Calculated properties

With DFT-PBE, we obtain for SnGe3Si2N8 (Pm) (+1.5% shear strain between [010] and [001]) a calculated direct gap E_g,dir of 2.019 eV.

With DFT-PBE, we obtain for TaNbN2 (P3m1) a V/N of 13.2 A^3/atom.

Calculations on Ba4 La2 Ni6 O13 (Fmmm) with PBE+U yield a magnetic moment per atom of 0.48 Bohr magnetons per atom.

With DFT-PBEsol, we obtain for Hf1 N4 Ti3 (P4/mmm) an E_f of -1.87 eV/atom.

With MACE-MPA-0 (machine-learned potential), we obtain for Nb1 O4 Zr1 (P4/mmm) a V/N of 11.0 A^3/atom.

Calculations on In1 N4 Sc1 Y2 (Cm) with PBE0+D3(BJ)-ATM yield a calculated direct gap E_g,dir of 3.026 eV.

Calculations on Co1 Mo1 Ni1 Si6 (I4mm) (+3% biaxial (001) strain at constant perpendicular cell length) with PET-OMAD-S (machine-learned potential) yield a strain energy per atom of 24.96 meV/atom and a half-trace of the in-plane stress tensor (compression negative) of 9.170 GPa.

With r²SCAN+rVV10, we obtain for W2MoSnS8 (P-6m2) (remark: doubtful: it includes the strain energy of another functional's geometry) an E_f of -0.73 eV/atom.

Calculations on Fe2 Hf1 (Fd-3m) with DFT (r2SCAN) yield an E_f of -0.26 eV/atom.

With revPBE, we obtain for monoclinic hafnium(IV) oxide (P21/c) (remark: doubtful: it includes the strain energy of another functional's geometry) an E_f of -3.29 eV/atom. In experiments on HfO2 (P21/c), the formation enthalpy is -1113 kJ/mol, or -3.845 eV/atom (monoclinic, 298 K).

With PBE+D3(BJ), we obtain for Mo2 Re1 S8 Ti1 (Pmm2) ((010) in-plane biaxial strain of +0.5%) a V/N of 17.3 A^3/atom.

Calculations on selenium disulphide (C2) ((010) in-plane biaxial strain of +1%) with r²SCAN+rVV10 yield a strain energy per atom of 1.018 meV/atom and a half-trace of the in-plane stress tensor (compression negative) of 0.639 GPa.

With DFT (r2SCAN), we obtain for CaCu5 (P6/mmm) an E_f of -0.11 eV/atom.

Calculations on Ga1 N3 Sc2 (I4/mmm) with DFT-PBE (remark: doubtful: it includes the strain energy of another functional's geometry) yield an E_f of -1.23 eV/atom.

Calculations on half-Heusler NiMnSb (F-43m) with PBEsol+SOC yield a magnetic moment per atom of 1.33 Bohr magnetons per atom. Measurements on NiMnSb (F-43m) find a saturation moment per atom of 1.3 μB (half-Heusler, approximate value).

With DFT (LDA), we obtain for InFe2GaO6 (P-3m1) (no spin) (remark: doubtful: it includes the strain energy of another functional's geometry) a relative energy vs. the run started from ferromagnetic order of 240.7 meV per Fe atom.

With DFT-PBE, we obtain for TiSi2O6 (C2) (-1% biaxial strain in the (100) plane) a calculated direct gap E_g,dir of 4.369 eV.

Calculations on Mo1 Ti1 (Cmmm) ((001) in-plane biaxial strain of -1%) with PET-OMat-S (machine-learned potential) yield a V/N of 15.8 A^3/atom.

With DFT-PBE, we obtain for alpha-PbO2-type titanium(IV) oxide ((010) in-plane biaxial strain of +3%) (remark: without LO-TO splitting) a highest Γ-point phonon frequency of 745 cm⁻¹. As measured, unstrained TiO2 (P42/mnm) has a highest zone-centre phonon of 828 cm⁻¹ (300 K, polarised Raman).

With MACE-MPA-0 (machine-learned potential), we obtain for Cs1 H2 Na1 O2 (Pm) (remark: doubtful: it relaxed to a cell whose proportions differ from the given one's by over 8%) a V/N of 20.5 A^3/atom.

With PET-MAD-S 1.6 (machine-learned potential), we obtain for C2 Nb1 Ta1 (R-3m) ((0001) in-plane biaxial strain of -3%) a frequency of the lowest Γ-point optical mode (negative values denote imaginary frequencies) of 105.9 cm⁻¹.

With DFT-PBE, we obtain for zinc-blende indium monophosphide (F-43m) ((001) in-plane biaxial strain of +1.5%) a calculated direct gap E_g,dir of 0.521 eV. Experiment gives unstrained InP (cubic (-43m), F-43m) a band gap of 1.35 eV.

With DFT-PBEsol, we obtain for As2 Cu1 P2 Pd5 (Fmm2) (+2.4% biaxial (010) strain at constant perpendicular cell length) a calculated band-gap energy of 0.00 eV.

Calculations on In4PAs3 (Cmm2) with DFT-PBE yield a V/N of 28.8 A^3/atom.